First-principles data

SrAl2Si2 (#164), +2% uniaxial strain parallel to [0001]; PBEsol; frequency of the lowest Γ-point optical mode (negative values denote imaginary frequencies): 106.5 1/cm
B2 MgSc (Pm-3m); PBEsol; N(E) within ~0.2 eV of EF: 1.224 states/eV per atom; Fermi velocity averaged over the Fermi surface: 3.058 10⁵ m/s; direction-averaged ωp: 4.291 eV; ρ0λ averaged over transport directions: 9.940 10⁻¹⁶ Ω m²
PbGe3Se4 (#8); PBEsol; avg. NN distance at the Se site (6 neighbors): 2.883 angstrom
InAl4PN6 (#156); PBEsol; theoretical E_gap: 0.00 eV
AgAl7 (#187); EAM (force field); frequency of the lowest Γ-point optical mode (negative values denote imaginary frequencies): 32.60 1/cm
LuTaO4 (P1); HSEsol; theoretical E_gap: 4.72 eV
cubic strontium titanium oxide (#221), +1.5% (001) biaxial strain; PBEsol; average electron effective mass: 0.56 m_0 [experimental value: SrTiO3 (Pm-3m): electron mass = 1.5 mₑ (a cyclotron mass, at a low temperature, by quantum oscillations, on electron-doped single crystals)]
Cr6PAs5 (R32); SevenNet-l3i5 (machine-learned potential); V/N: 15.7 Å^3/atom
RuAl2B6 (#166); r2SCAN; E_f: -0.01 eV per atom
TiSeTe (#164), +1% (0001) biaxial strain; LDA; theoretical E_gap: 0.00 eV
Na2HCl (#166), +3% (0001) biaxial strain; revTPSS; V/N: 19.4 Å^3/atom
YGaO3 (#155); r2SCAN; E_f: -2.82 eV per atom
BaSrTi2O6 (BST50) (#38), +1% (010) biaxial strain; PBEsol; average electron effective mass: 0.66 m_0
Ti2SiGeO8 (Imm2), -3% biaxial strain in the (001) plane; rigid-ion Morse (force field); elastic strain energy: 26.09 meV atom⁻¹; mean in-plane stress (negative in compression): -15.25 GPa
NiCu2 (#225); PBEsol (remark: without LO-TO splitting); highest optical phonon frequency at Γ: 271 1/cm
ZrMn4Al8 (#139), P = 4 GPa; vdW-DF-cx; V/N: 13.7 Å^3/atom